DFT results

Within GFN1-xTB (tight binding), Al2PAs (P3m1) is found to have a polycrystalline shear modulus in the Voigt-Reuss-Hill approximation of 32.82 GPa, a Young's modulus (Voigt–Reuss–Hill average) of 84.96 GPa, an elastic stiffness coefficient c11 of 121.0 GPa, an elastic stiffness coefficient c12 of 47.49 GPa, an elastic stiffness coefficient c13 of 38.55 GPa and an elastic stiffness coefficient c33 of 128.5 GPa.
Within vdW-DF, KCNTe (Pbcm, no. 57) is found to have a shear sound speed (polycrystalline) of 1.398 km s⁻¹ and an elastic-constant Debye temperature T_D of 153.4 K.
AlCl3 (C2/m) (+2.4% biaxial strain in the (001) plane) was studied in PBE+D3(BJ), where its hole effective mass (harmonic mean over directions) equals 1.692 m0, its E_strain equals 7.305 meV atom⁻¹ and its average in-plane stress (tensile positive) equals 2.085 GPa.
Within PBE, Sn2Si3 (Cm) is found to have an average volume per atom of 26.4 Å³/atom.
indium gallium aluminum oxide (InGa2AlO6) (R3, no. 146) (+1% biaxial strain in the (0001) plane) was studied in PBE0@PBE, where its calculated bandgap energy equals 4.50 eV.
Within r2SCAN, indium aluminum nitride (In4AlN5) (I4/mmm, no. 139) (remark: without LO-TO splitting) is found to have a highest phonon wavenumber at q = 0 (without LO–TO splitting) of 747 cm-1.
rock-salt CdS (Fm-3m, no. 225) was studied in r2SCAN (remark: without LO-TO splitting), where its highest phonon wavenumber at q = 0 (without LO–TO splitting) equals 140 cm-1. In experiments on CdS (F-43m), the highest zone-centre phonon is 246 cm⁻¹ (film, 4.1 nm, 100 K, in situ resonant Raman).
Within PBEsol, Mg3MnO4 (C2/m) (+0.75% uniaxial strain along [001]) is found to have a magnetization M of 0.00 μ_B/atom.